* Sr2CaMgCu4As4 (C2/m): r²SCAN mass per unit volume 5.432 g/cm³, average nearest-neighbor distance 2.626 Å, cell parameter a 17.54 Å, cell parameter along the b axis 4.185 Å, lattice parameter c 7.241 Å, conventional unit cell angle β 114.1 deg
* CuAl2 (I4/mmm): r²SCAN mass per unit volume 4.578 g/cm³, average nearest-neighbor distance 2.610 Å, cell parameter a 2.747 Å, lattice parameter c 11.30 Å, mean Cu-site bond distance (CN = 8) 2.610 Å; vs expt.: a = 4.04, c = 5.8 Å (θ', metastable precipitate in Al matrix); CuAl2 (θ, I4/mcm): density = 4.27 g/cm³
* TiMg$_2$S$_4$ (P-3m1, No. 164): r²SCAN mass per unit volume 2.550 g/cm³, average nearest-neighbor distance 2.356 Å, cell parameter a 7.436 Å, lattice parameter c 6.111 Å, mean Ti-site bond distance (CN = 4) 2.269 Å
* Sn$_2$CdPbTeSe$_3$ (Fmmm, No. 69): r²SCAN mass per unit volume 6.821 g/cm³, average nearest-neighbor distance 2.981 Å, cell parameter a 8.568 Å, cell parameter along the b axis 12.26 Å, lattice parameter c 17.09 Å
* Ni$_3$Rh$_5$ (I-4m2, No. 119): GGA-PBEsol mass per unit volume 11.47 g/cm³, average nearest-neighbor distance 2.587 Å, cell parameter a 3.676 Å, lattice parameter c 14.80 Å, mean Rh-site bond distance (CN = 12) 2.607 Å
* CoNb$_2$ (P-3m1, No. 164): r²SCAN mass per unit volume 8.633 g/cm³, average nearest-neighbor distance 2.677 Å, cell parameter a 4.467 Å, lattice parameter c 5.449 Å, mean Co-site bond distance (CN = 8) 2.726 Å
* MoCo5 (Cmmm): r²SCAN mass per unit volume 9.525 g/cm³, average nearest-neighbor distance 2.466 Å, cell parameter a 3.522 Å, cell parameter along the b axis 10.94 Å, lattice parameter c 3.535 Å, mean Co-site bond distance (CN = 12) 2.518 Å
* MgCaGe$_2$P$_4$ (I-4, No. 82): HSE06 mass per unit volume 3.019 g/cm³, average nearest-neighbor distance 2.407 Å, cell parameter a 6.242 Å, lattice parameter c 9.416 Å, mean Ge-site bond distance (CN = 4) 2.316 Å
* double perovskite RuLuBa$_2$O$_6$, relaxed from R-3: HSE06 (remark: not the ground state) mass per unit volume 7.566 g/cm³, average nearest-neighbor distance 2.168 Å, cell parameter a 8.280 Å, minimum nearest-neighbour distance for Ru 1.947 Å; vs expt.: a = 8.272 Å (diffraction)
* HfZr$_2$SrBa$_2$O$_9$ (P-3m1, No. 164): HSE06 mass per unit volume 6.651 g/cm³, average nearest-neighbor distance 2.247 Å, cell parameter a 5.890 Å, lattice parameter c 7.207 Å, mean Hf-site bond distance (CN = 6) 2.071 Å
* MoPF$_6$ (R-3, No. 148): r²SCAN mass per unit volume 3.764 g/cm³, average nearest-neighbor distance 1.981 Å, cell parameter a 5.099 Å, lattice parameter c 14.16 Å, mean P-site bond distance (CN = 6) 1.969 Å
* BaSiSb$_2$O$_8$ (C2/m, No. 12): HSE06 mass per unit volume 5.021 g/cm³, average nearest-neighbor distance 1.880 Å, cell parameter a 8.358 Å, cell parameter along the b axis 5.434 Å, lattice parameter c 7.831 Å, conventional unit cell angle β 93.09 deg
* Ge$_2$HfCl$_7$F (Cm, No. 8): r²SCAN+rVV10 mass per unit volume 3.526 g/cm³, average nearest-neighbor distance 2.309 Å, cell parameter a 11.18 Å, cell parameter along the b axis 8.751 Å, lattice parameter c 5.997 Å, conventional unit cell angle β 108.5 deg
* Al$_2$InZnMg (I4mm, No. 107): r²SCAN mass per unit volume 4.284 g/cm³, average nearest-neighbor distance 2.644 Å, cell parameter a 4.071 Å, lattice parameter c 12.09 Å, mean In-site bond distance (CN = 5) 2.764 Å
* TiVSe$_3$Te (Cm, No. 8): r²SCAN+D3(BJ) mass per unit volume 5.672 g/cm³, average nearest-neighbor distance 2.540 Å, cell parameter a 13.98 Å, cell parameter along the b axis 3.485 Å, lattice parameter c 6.154 Å, conventional unit cell angle β 115.2 deg
* Si7C (Pm): r²SCAN mass per unit volume 2.503 g/cm³, average nearest-neighbor distance 2.136 Å, cell parameter a 6.034 Å, cell parameter along the b axis 3.622 Å, lattice parameter c 6.334 Å, conventional unit cell angle β 90.40 deg
* Ta$_5$Zr$_3$Si$_8$ (Pm, No. 6): r²SCAN mass per unit volume 9.110 g/cm³, average nearest-neighbor distance 2.530 Å, cell parameter a 6.644 Å, cell parameter along the b axis 3.773 Å, lattice parameter c 10.20 Å, conventional unit cell angle β 90.34 deg
* Al$_9$NiRu$_2$Ta$_4$ (P4mm, No. 99): r²SCAN mass per unit volume 8.426 g/cm³, average nearest-neighbor distance 2.720 Å, cell parameter a 3.902 Å, lattice parameter c 15.89 Å, mean Ta-site bond distance (CN = 12) 2.778 Å
* ZnAgTe$_2$ (Amm2, No. 38): GGA-PBEsol mass per unit volume 6.175 g/cm³, average nearest-neighbor distance 2.631 Å, cell parameter a 8.695 Å, cell parameter along the b axis 8.636 Å, lattice parameter c 12.27 Å
* TiIrCo4 (F-43m), -1.2% uniaxial strain along [001]: GGA-PBEsol mass per unit volume 11.28 g/cm³, average nearest-neighbor distance 2.433 Å, distance from titanium to the closest atom in its first coordination shell 2.691 Å, longest Ti–X distance (X = first-shell neighbor) 2.833 Å, avg. transverse strain ε$_T$ 0.400 %
* In$_3$Ni$_4$ (I4/mmm, No. 139): r²SCAN mass per unit volume 9.052 g/cm³, average nearest-neighbor distance 2.575 Å, cell parameter a 3.094 Å, lattice parameter c 22.20 Å, mean Ni-site bond distance (CN = 10) 2.646 Å
* Pt2Zn4InSi (P-6m2): r²SCAN mass per unit volume 10.07 g/cm³, average nearest-neighbor distance 2.558 Å, cell parameter a 4.349 Å, lattice parameter c 7.997 Å, mean In-site bond distance (CN = 3) 2.511 Å
* C$_2$F$_6$O (P2$_1$/m, No. 11): rev-vdW-DF2 mass per unit volume 2.327 g/cm³, average nearest-neighbor distance 1.369 Å, cell parameter a 5.618 Å, cell parameter along the b axis 7.596 Å, lattice parameter c 5.828 Å, conventional unit cell angle β 117.9 deg
* Ru3NiGa2 (P-3m1): r²SCAN mass per unit volume 10.64 g/cm³, average nearest-neighbor distance 2.533 Å, cell parameter a 4.189 Å, lattice parameter c 5.151 Å, mean Ru-site bond distance (CN = 14) 2.739 Å